DFT results

## MgO4Sn2Zn (P4/nmm), at 1 GPa
HSEsol results
calculated bandgap: 1.95 eV

## ordered PbS0.5Se0.5 (C2/m)
rSCAN results
calculated bandgap: 0.64 eV
expt.: PbS0.5Se0.5 (alloy, Fm-3m): band gap = 0.33 eV (300 K)

## TiNi3Si3Ge (Pm), on the lattice of TiPt3Si3Ge
DFT-PBEsol results
calculated bandgap: 0.00 eV

## HfSSe (P2/m), +0.5% uniaxial strain along [001]
GW (G₀W₀@LDA) results
calculated bandgap: 0.93 eV

## cubic CdF3K (Pm-3m)
DFT-HSE06 results
calculated bandgap: 5.10 eV

## Ba2LiO4Sc (P4/mmm)
DFT-HSE06 results
calculated bandgap: 3.11 eV

## BaSrHf2O6 (P4/mmm), +0.8% biaxial strain in the (110) plane
PBE0@PBE results
calculated bandgap: 6.13 eV

## Ga4In4SSe7 (P3m1), -1.5% biaxial strain in the (0001) plane
HSE06@PBE results
calculated bandgap: 1.50 eV

## Al2GaSb3 (Cc)
HSE06@PBE results
calculated bandgap: 1.51 eV

## Mg6SSeTe4 (P3)
HSE06@PBE results
calculated bandgap: 2.78 eV

## ordered Ge0.625Si0.375 (P3m1), -0.5% uniaxial strain along [11-20]
DFT-PBE results
calculated bandgap: 0.27 eV

## Ge3Se3SnTe (Pm), +0.8% biaxial strain in the (001) plane
HSE06@PBE results
calculated bandgap: 1.13 eV